DFT results

| Crystal | Symmetry | System | Functional | Average volume per atom [Å^3/atom] | lab value |
|---|---|---|---|---|---|
| Li2ZnGeTe4 | I-42m | - | DFT-PBEsol | 28.7 | - |
| BaCaMnCoO5 | I4/mmm | -1% uniaxial strain along [001] | MACE-MPA-0 (machine-learned potential) | 13.1 | - |
| Ni2GeSi | Pmc21 | +0.8% strain applied along the [100] axis | DFT-PBEsol | 12.5 | - |
| BaCu2O2 | I41/amd | +1% biaxial strain parallel to (001) | optB88-vdW | 17.0 | unstrained BaCu2O2 (I41/amd): volume = 16.48 Å³/atom (diffraction) |
| Sr2Ni2As2N | C2/m | +2% uniaxial strain along [001] | SevenNet-l3i5 (machine-learned potential) | 20.0 | - |
| SbAlPAs | Cm | - | PET-OMat-S+D3(BJ) (machine-learned potential) | 23.5 | - |
| Ge2Bi2Te5 | P1 | ordered, space group P1, 44% unlike pairs | PET-OMat-S (machine-learned potential) | 33.8 | - |
| Cu2HgPbS2Te2 | Fmm2 | - | SG4 | 25.7 | - |
| TiSi | Pm-3m | - | DFT (LDA) | 14.4 | - |
| BaMn2As2O | P4/mmm | parallel spin alignment | DFT-PBEsol | 17.5 | - |
| chalcopyrite CdGeAs2 | I-42d | -0.75% biaxial strain parallel to (110) | PET-OMat-S (machine-learned potential) | 26.2 | - |
| VClBr3 | Pmn21 | 1 GPa | r2SCAN+D3(BJ) | 29.4 | - |
| CO2 | R-3m | 1 GPa | rVV10 | 12.8 | CO2 (Pa-3) at ambient pressure: volume = 14.82 Å³/atom (150 K, diffraction) |
| Sr4Zr3O10 | I4/mmm | -1% strain applied along the [110] axis | DFT-PBEsol | 14.5 | - |
| Ti2AlC MAX phase | P63/mmc | -1% uniaxial strain along [1-100] | SevenNet-0 (machine-learned potential) | 13.9 | - |
| Co2PtNi2Al5 | P4mm | - | DFT-PBEsol | 12.1 | - |
| PtCuGaZn | F-43m | - | mBEEF | 13.5 | - |
| güggenite (MgCu2O3) | - | - | DFT-r2SCAN | 9.9 | volume = 9.94 Å³/atom (diffraction) |
| SrSi4O9 | C2 | - | r2SCAN+rVV10 | 10.9 | - |
| Au3Ga2 | P-3m1 | - | DFT-r2SCAN | 18.8 | - |
| RbKH2S2O6 | P1 | +3% strain applied along the [001] axis | DFT-HSE06 | 15.3 | - |
| BiMoN3 | Ama2 | - | SevenNet-l3i5 (machine-learned potential) | 16.3 | - |
| C6H6O4 | P21 | - | r2SCAN+D3(BJ) | 9.1 | volume = 9.73 Å³/atom (173 K, diffraction) |
| CoZn | P4/mmm | - | DFT-PBEsol | 11.6 | - |